Computed values

1. hexagonal TaNbW2S4Se4 [P-6m2], +0.8% biaxial strain in the (0001) plane: WC theoretical band gap 0.00 eV
2. rhombohedral Al4C2Ge [R3m], at 4 GPa: DFT-LDA D(E) averaged from about 0.2 eV below to about 0.2 eV above E_F 0.361 states/eV per atom
3. alpha-CsPbI3 [Pm-3m]: PBEsol+D3(BJ) cell volume per atom 47.2 Å³ per atom [observed: CsPbI3 (Pnma): volume 47.46 Å³/atom (295 K, diffraction)]
4. NiSbO3 [P4mm]: DFT-LDA (remark: doubtful: it includes the strain energy of another functional's geometry) formation energy per atom -1.22 eV atom⁻¹
5. HfBr2, free-standing 2D crystal: GGA-PBEsol CBM effective mass 0.33 m₀
6. cubic antiperovskite Sr3NBi: HSE theoretical band gap 0.90 eV [observed: optical gap 0.89 eV (at an unstated temperature, by diffuse reflectance, on a powder)]
7. tetragonal TiMo5 [P4/mmm], +1% uniaxial strain along [100]: GGA-PBE (remark: doubtful: the k-mesh, or the interpolation on it, may be too coarse) D(E) averaged from about 0.2 eV below to about 0.2 eV above E_F 0.556 states/eV per atom
8. trigonal GaAl2PAs2 [P3m1], +2.25% biaxial strain in the (0001) plane: GW (G₀W₀@PBE) theoretical min. direct gap 1.330 eV
9. BaMg2Bi2 [P-3m1]: DFT-LDA theoretical min. direct gap 0.384 eV
10. InSb3Te6, free-standing 2D crystal: GGA-PBEsol (remark: doubtful) electron affinity (EA) 4.68 eV
11. rhombohedral Co2Cu3 [R-3m]: EAM (force field) min. optical phonon freq. at Γ (imag. as negative) 67.07 cm^-1
12. cubic LaSnAlTiO6 [F-43m], -3.6% uniaxial strain along [001]: TPSS cell volume per atom 11.3 Å³ per atom
13. CaTiO3 [Pm-3m], on the lattice of PbTiO3: revPBE theoretical min. direct gap 2.287 eV [observed: unstrained CaTiO3 (orthorhombic perovskite, Pnma): smallest direct gap 3.5 eV (Gamma-Gamma, approximate)]
14. CaBe3O4 [P-62c]: MACE-MPA-0 (machine-learned potential) cell volume per atom 10.0 Å³ per atom
15. CoCuGeSi [Pmc21], -2.4% uniaxial strain along [010]: AM05 D(E) averaged from about 0.2 eV below to about 0.2 eV above E_F 0.295 states/eV per atom, strain energy E_s 3.054 meV/atom, uniaxial stress (+ tensile, − compressive) -2.925 GPa
16. orthorhombic AuPb2Ge2 [Aea2]: GGA-PBEsol D(E) averaged from about 0.2 eV below to about 0.2 eV above E_F 0.444 states/eV per atom
17. hexagonal LaIr3GeSi [P6/mmm]: GGA-PBEsol cell volume per atom 17.0 Å³ per atom
18. Y2Ni12P7 [P-6]: GGA-PBE formation energy per atom -0.78 eV atom⁻¹
19. cubic SiSn [F-43m]: GGA-PBE formation energy per atom 0.15 eV atom⁻¹
20. tetragonal Pb2ZrTiO6 [P4mm], -3% biaxial strain in the (100) plane: GGA-PBEsol orientationally averaged effective hole mass (harmonic average) 0.491 m₀, strain energy E_s 18.26 meV/atom, direction-averaged in-plane stress σ_ip (positive for tension) -7.318 GPa
21. LaNbO4 [I41/a], at 6 GPa: PET-MAD-S 1.6 (machine-learned potential) cell volume per atom 13.4 Å³ per atom [observed: LaNbO4 (C2/c) at ambient pressure: volume 13.85 Å³/atom (diffraction)]
22. orthorhombic AgNO2 [Imm2], +2.4% uniaxial strain along [100]: DFT-LDA CBM effective mass 1.45 m₀
23. trigonal InAlPSb [P3m1]: PBE+D3(BJ) (remark: without LO-TO splitting) highest-frequency Γ mode without LO–TO splitting 411 cm^-1
24. AgCrS2 [R3m]: GGA-PBEsol lattice parameter along the a axis 3.475 angstrom, length of lattice vector c 19.99 angstrom, density 5.337 g cm⁻³, mean nearest-neighbor separation 2.374 angstrom [observed: a = 3.499, c = 20.549 Å (trigonal layered R3m, ceramic, 300 K, powder XRD)]
25. alpha-SnSe, -0.8% biaxial strain in the (100) plane: rev-vdW-DF2 strain energy E_s 0.954 meV/atom, direction-averaged in-plane stress σ_ip (positive for tension) -0.681 GPa
26. orthorhombic CsVF4 [Pmmn]: r²SCAN magnetic moment per atom 0.00 μB/atom
27. orthorhombic Rb2NiTe2 [Immm], +2% uniaxial strain along [010], other dimensions held: GGA-PBE min. optical phonon freq. at Γ (imag. as negative) 36.59 cm^-1
28. YScO3 [P2/m], +1% biaxial strain in the (001) plane: PET-OMAD-S+D3(BJ) (machine-learned potential) cell volume per atom 12.0 Å³ per atom
29. trigonal In2SSe2 [P-3m1], -1% biaxial strain in the (0001) plane: r²SCAN+D3(BJ) strain energy E_s 2.153 meV/atom, direction-averaged in-plane stress σ_ip (positive for tension) -1.376 GPa
30. trigonal BAlP2 [P3m1]: HSE theoretical band gap 1.26 eV
31. Mg3ZnO4 [P4/mmm], at 10 GPa: MACE-MPA-0+D3(BJ) (machine-learned potential) cell volume per atom 9.0 Å³ per atom
32. monoclinic InGa2AlP4 [Pm]: HSE06@PBE theoretical band gap 1.97 eV